First-principles data

* KAg$_{2}$PS$_{4}$ (space group I$\bar{4}$2m): PBE calculated least direct gap 2.00 eV
* IrTeBr (space group P6$_{3}$mc), compare: mixture: PBEsol against the same mixture energy in PBEsol above the mixture of its competing phases 76 meV per atom
* BaCuSi$_{2}$O$_{6}$ (space group Fmmm): r2SCAN volume 15.4 Å³/atom [lab value: BaCuSi2O6 (I41/acd): volume 14.07 Å³/atom (293 K, diffraction)]
* CsLiHgS2 (space group Cmme): r²SCAN+rVV10 calculated band gap 1.93 eV
* BaZnOTe (space group Cmcm): HSE06 formation energy -1.69 eV/atom
* MnScTiO$_{4}$ (manganese scandium titanium oxide) (space group C2/c), double counting: following, kelvin: 600: PBEsol+DMFT at 600 K magnetic ions' share of the states at the poorer edge of that gap 83 %
* ScZrN$_{2}$ (scandium zirconium nitride) (space group I4$_{1}$/amd): r2SCAN density 5.83 g/cm³, cohesive energy 6.93 eV/atom, states at Fermi level 0.242 per eV per atom
* Ba2AsP5 (space group Cm): r²SCAN+rVV10 density 4.23 g/cm³, energy above competing phases 42 meV/atom, cohesive energy 3.95 eV/atom
* Mg-Rh-Ga compound MgRhGa$_{2}$ (space group Fm$\bar{3}$m): PBE magnetic moment 0.00 μB/atom
* AgNi$_{2}$F$_{6}$ (silver nickel fluoride) (space group P2$_{1}$/c): r²SCAN+rVV10 density 5.25 g/cm³, energy above competing phases 37 meV/atom, cohesive energy 3.97 eV/atom
* Ba$_{2}$BiO$_{3}$I (space group P1): r²SCANh magnetic moment 0.00 μB/atom
* Ta-V-Co-Os compound Ta$_{2}$V$_{3}$CoOs$_{2}$ (space group Pm): r2SCAN volume 14.4 Å³/atom
* NbSe$_{2}$I$_{2}$ (space group P$\bar{1}$): r²SCAN+rVV10 volume 30.3 Å³/atom
* Li$_{2}$BeO$_{2}$ (lithium beryllium oxide) (space group Ibam): r2SCAN calculated band gap 7.15 eV
* Rb$_{2}$SrSbI (space group P4/nmm): HSE06 calculated least direct gap 2.04 eV
* LiWO$_{2}$ (lithium tungsten oxide) (space group F$\bar{4}$3m): r2SCAN density 10.08 g/cm³, energy above competing phases 231 meV/atom, cohesive energy 5.70 eV/atom
* Mg-Zr-Ni compound Mg$_{4}$Zr$_{5}$Ni$_{6}$ (space group Amm2): r2SCAN formation energy -0.30 eV/atom
* MnRhO$_{4}$ (manganese rhodium oxide) (space group P$\bar{4}$2$_{1}$m): r²SCAN+U largest atomic moment 2.54 μB, magnetisation 0.00 T, size of the spin polarisation at Fermi level 0.0 %, lead of parallel spins over the best other order -5 meV per magnetic atom
* Ba$_{2}$EuI$_{4}$Cl$_{2}$ (space group C2/c): PBE largest atomic moment 6.85 μB, magnetisation 0.17 T, lead of parallel spins over the best other order 0.0 meV per magnetic atom
* MgV2N4 (space group P-3m1): r²SCAN+rVV10 magnetic moment 0.00 μB/atom
* Nb$_{4}$SiTe$_{4}$ (space group Ibam): r²SCAN+rVV10 volume 26.4 Å³/atom
* Li$_{2}$PtS$_{2}$ (lithium platinum sulfide) (space group Immm), compare: mixture: PBE against the same mixture energy in PBE above the mixture of its competing phases 96 meV per atom
* NaBiTi$_{2}$O$_{6}$ (sodium bismuth titanium oxide) (space group R3): r²SCAN+rVV10 density 6.06 g/cm³, energy above competing phases 11 meV/atom, cohesive energy 5.76 eV/atom [lab value: Na0.5Bi0.5TiO3 (alloy, rhombohedral perovskite, R3c): density 6.01 g/cm³ (ceramic, X-ray density, powder XRD Rietveld)]
* Tc$_{3}$P (technetium phosphide) (space group Pnma): r2SCAN volume 13.7 Å³/atom